First-principles data

formula & symmetry & case & observed & method & remark & result \\
\hline
Ge₂H₁₂B₂N₂ & P2₁/c & at 3 GPa & - & LAK & - & mean electron mass 0.58 electron masses \\
Mg2SiO4 & P-3m1 & - & Mg2SiO4 (forsterite, Pnma): band gap 8.8 eV (298 K, approximate value) & HSE12s & - & calculated smallest direct gap 7.070 eV; median energy of the optical transitions 14.83 eV \\
CoPtFe₅ & R3m & - & - & GGA-PBEsol & - & energy of formation 0.11 eV per atom \\
CaPt3B & P4mm & - & - & GGA-PBEsol & - & bulk modulus 178 GPa \\
Co₂CuAl & P4/mmm & on the lattice of Ru2CuAl & - & mBEEF & - & density of states within about 0.2 eV of the Fermi level 0.511 states/eV per atom; mean Fermi velocity 3.875 10⁵ m/s; spin polarisation near the Fermi level -24.51 %; largest spin moment on one atom 1.472 μB \\
B2 IrAl & Pm-3m & +1.5% uniaxial strain along [001] & - & OFR2 & - & volume 13.4 Å³ per atom \\
IrCo2AgAl4 & C2/m & R-3m order & - & GGA-PBEsol & - & volume 13.0 Å³ per atom \\
RuSe₄ & C2/m & +1.5% biaxial strain in the (001) plane & - & r²SCAN+rVV10 & - & volume 21.6 Å³ per atom \\
Ga₂S₂Te & I4₁md & +0.5% uniaxial strain along [100] & - & HSE & - & calculated band gap 3.08 eV \\
Ba2LuBiO6 & C2/m & - & - & BEEF-vdW & - & lowest optical phonon at the zone centre (negative if imaginary) 33.55 cm⁻¹ \\
Gd₄BiSbN₄ & P4/mmm & - & - & r²SCAN & - & bulk modulus 44 GPa \\
Mo₃InC₂ & P6₃/mmc & - & - & PET-OMat-S (machine-learned potential) & - & energy of formation -0.01 eV per atom \\
Pt5Si & P-62m & - & - & GGA-PBEsol & - & energy of formation -0.17 eV per atom \\
Cs₂PbTe₂ & Ibam & - & - & GGA-PBEsol & doubtful & hole mass (harmonic mean over directions) 0.884 m_e \\
SrCrFeP₂ & I4̄m2 & - & - & LDA & doubtful: it relaxed to a cell whose proportions differ from the given one's by over 8% & density of states within about 0.2 eV of the Fermi level 0.835 states/eV per atom; spin polarisation near the Fermi level -35.08 %; largest spin moment on one atom 1.114 μB \\
CaTaNO₂ & P4/mmm & - & CaTaNO2 (alloy, Pnma): band gap 2.44 eV & GW (G0W0@PBE) & - & calculated smallest direct gap 1.205 eV \\
C₂N₂S₂Se & Pnma & +1.2% biaxial strain in the (001) plane & - & MACE-MPA-0+D3(BJ) (machine-learned potential) & - & energy relative to the unstrained cell 0.469 meV/atom; mean in-plane stress, positive in tension 0.321 GPa \\
RuO₄ & C2/c & -2% biaxial strain in the (100) plane & - & HSE06+D3(BJ) & - & calculated smallest direct gap 3.520 eV \\
VRh & Cmmm & -0.75% uniaxial strain along [010] & - & MACE-MPA-0 (machine-learned potential) & - & energy relative to the unstrained cell 0.508 meV/atom; uniaxial stress, positive in tension -1.602 GPa \\
Pb2FeMoO6 & I4/m & - & - & r²SCAN & - & density of states within about 0.2 eV of the Fermi level 0.202 states/eV per atom; spin polarisation near the Fermi level -100 %; largest spin moment on one atom 3.927 μB \\
MgMn₂Hg₂Te₅ & Imm2 & - & - & HSE & - & calculated band gap 1.11 eV \\
TiMo₂NiSi₄ & Pm & - & - & GGA-PBEsol & - & density of states within about 0.2 eV of the Fermi level 0.664 states/eV per atom \\
Ta4CoP & P4/mcc & - & - & r²SCAN & - & density 14.55 g/cm³; mean distance to the nearest neighbour 2.538 Å; lattice constant a 6.112 Å; lattice constant c 4.971 Å; mean distance from the Ta site to its 15 nearest neighbours 2.982 Å \\
Ta2Co & I4/mcm & -1.5% uniaxial strain along [110] & unstrained Ta2Co (C16, I4/mcm): band gap 0 eV (a metal, no gap) & mTASK & - & calculated band gap 0.00 eV \\
RbRhS₂ & R3̄m & - & - & PBEsol+DMFT & - & largest lasting moment of a d shell in the paramagnet 0.033 μB; largest instantaneous moment of a d shell 1.163 μB \\
LaIr2Al2 & I4/mmm & - & - & SevenNet-l3i5 (machine-learned potential) & - & energy of formation -0.84 eV per atom \\
Au2I4BrCl & Pm & - & - & PBEsol+D3 & doubtful & mean electron mass 0.41 electron masses \\
TaTi₂ & Fd3̄m & - & - & PBEsol+DMFT & - & largest lasting moment of a d shell in the paramagnet 0.324 μB; largest instantaneous moment of a d shell 1.664 μB; mass enhancement of the quasiparticles 1.198 \\
CrMoP2 & P-3m1 & - & - & r²SCAN & - & density of states within about 0.4 eV of the Fermi level 0.497 states/eV per atom; energy relative to the P-6m2 order with 12% unlike pairs -2.345 meV/atom \\
BeHgZn₂S₃Se & Cm & - & - & GGA-PBEsol & - & transverse speed of sound in a polycrystal 2.267 km/s; elastic Debye temperature 278.6 K \\
PdZn₄ & Immm & - & - & GGA-PBEsol & without LO-TO splitting & top optical phonon 194 cm⁻¹ \\
GeSeTe & Immm & - & - & SOGGA & doubtful: it includes the strain energy of another functional's geometry & energy of formation -0.05 eV per atom \\